Compound, Symmetry, System, Theory, Remark, Result, measured
SrCuTeF, P4/nmm, +1.2% uniaxial strain along [100], r2SCANh, -, calculated band gap E_g 2.42 eV, -
monoclinic tungsten diphosphide, -, "(100) biaxial strain, ε = -3%", HSE06 hybrid DFT, -, calculated band gap E_g 0.00 eV, "unstrained WP2 (Cmc21): band gap 0 eV (a metal, no gap)"
cesium chloride (CsCl3), "R-3m, No. 166", using the CsBr3 cell parameters, HSE06 hybrid DFT, -, "calculated direct gap E_g,dir 4.074 eV", -
CsRbCa2Sb2, P4mm, -, DFT-LDA, -, directionally averaged hole effective mass (harmonic mean) 0.838 mₑ, -
Co5Pd, P-3m1, at 5 GPa, DFT-LDA, -, electronic density of states near the Fermi level (within about 0.2 eV) 1.138 states/eV per atom; electron spin polarization in an energy window around E_F -69.40 %; maximum atom-resolved spin moment 1.680 Bohr magnetons, -
Zn3Se2Te, C222, -, PET-OMat-S+D3(BJ) (machine-learned potential), -, bulk elastic modulus 62 GPa, -
sodium silver gallium telluride (NaAgGa2Te4), "I-4, No. 82", "(001) biaxial strain, ε = -1.5%", r2SCAN meta-GGA, without LO-TO splitting, highest Γ-point phonon frequency 205 cm⁻¹, -
CsMg4As3, P4/mmm, -, MACE-MPA-0 (machine-learned potential), -, volume per atom 27.7 A^3/atom, -